First-principles data

- stannite-type Cu2CoSnS4: PBE0 calculated minimum vertical gap between the valence and conduction bands 2.39 eV
- thenardite (Na2SO4) [No. 70]: PBE+D3 (remark: of the electrons alone, at long wavelengths) real part of the refractive index 1.51, double refraction 0.0153 [measured: refractive index 1.484 (orthorhombic), size of the birefringence 0.015 (thenardite, single crystal, at 589 nm)]
- P2Se5 [No. 14]: r2SCAN+rVV10 cell parameter a 6.954 Å, lattice constant b 20.427 Å, c-axis length 5.768 Å, β 113.88 degrees
- B-type Sm2O3: vdW-DF3-opt2 formation energy per atom -3.62 eV per atom [measured: formation enthalpy -1823.6 kJ/mol (monoclinic, 298 K)]
- GdFe3(BO3)4 [No. 155]: PBE+U isotropic shear modulus 52.6 GPa, aggregate Young's modulus 142 GPa, ν_iso 0.350, single-crystal elastic constant C11 297 GPa, single-crystal elastic constant C12 165 GPa, single-crystal elastic constant C13 94.9 GPa
- tenorite (CuO): r²SCAN (remark: the highest of several in any direction; with HSE06's ε∞) zone-center LO phonon frequency 645 1/cm
- CrF2 [P21/c]: r2SCAN-L μ_spin(Cr) 3.04 Bohr magnetons [measured: ordered moment 4 μB (distorted rutile, for Cr)]
- scheelite-type KIO4: revPBE+D3 cell parameter a 5.814 Å, c-axis length 12.831 Å [measured: a = 5.76, c = 12.66 Å (H0_4 type)]
- Cu4O3 [No. 141]: PBEsol μ_spin(Cu) 0.38 Bohr magnetons [measured: ordered moment 0.46 μB (for Cu, on Cu²⁺, the only magnetic site, by neutron diffraction, on a natural single crystal)]
- orthorhombic OsB2 [No. 59]: revPBE+D3 formation energy per atom -0.25 eV per atom
- zabuyelite (Li2CO3) [C2/c]: optB88-vdW cell parameter a 8.379 Å, lattice constant b 4.993 Å, c-axis length 6.139 Å, β 114.64 degrees [measured: a = 8.361, b = 4.977, c = 6.196 Å (298 K, neutron powder diffraction, on the paper's own axes)]
- SiS2-type BeCl2: HSE06 V/N 29.2 Å³/atom [measured: volume 22.58 Å³/atom (diffraction)]
- orthorhombic ZnSb [No. 61]: B3LYP single-crystal elastic constant C33 81.7 GPa, single-crystal elastic constant C44 23.8 GPa, single-crystal elastic constant C66 31.1 GPa
- Na3WO4Cl [No. 129], r²SCAN-relaxed geometry: an optimally tuned hybrid with spin-orbit coupling calculated minimum vertical gap between the valence and conduction bands 7.88 eV
- Ni31Si12 [P321]: BLYP μ_spin(Ni) 0.00 Bohr magnetons
- rock-salt TmTe [No. 225], 4f in valence: PBE μ_spin(Tm) 1.16 Bohr magnetons
- ThO2 [Fm-3m]: PBE0 bulk modulus B0 204 GPa [measured: bulk modulus 193 GPa (fluorite, single crystal, from stiffness constants)]
- BaV2O6·H2O [No. 19]: PBE formation energy per atom -2.25 eV per atom
- trirutile-type NiTa2O6: RPBE calculated minimum vertical gap between the valence and conduction bands 1.57 eV
- BaPd(IO3)4 [No. 1]: r2SCAN, corrected for spin-orbit coupling formation energy per atom -0.71 eV per atom
- Cs2CdGe3S8 [No. 19]: HSEsol calculated band gap Eg 3.51 eV [measured: band gap 3.38 eV (orthorhombic)]
- Ca4PrO(BO3)3 [Cm]: revPBE+D3 (remark: of the electrons alone, at long wavelengths) real part of the refractive index 1.79, double refraction 0.0404
- Ti3O5(OH)2 [No. 12]: HSEsol V/N 11.3 Å³/atom [measured: volume 11.31 Å³/atom (300 K, diffraction)]
- bismuthinite (Bi2S3) [Pnma]: MS2 isotropic shear modulus 17.0 GPa, aggregate Young's modulus 43.1 GPa, ν_iso 0.265, single-crystal elastic constant C11 33.1 GPa, single-crystal elastic constant C12 18.7 GPa, single-crystal elastic constant C13 14.4 GPa [measured: Young's modulus 41.5 GPa]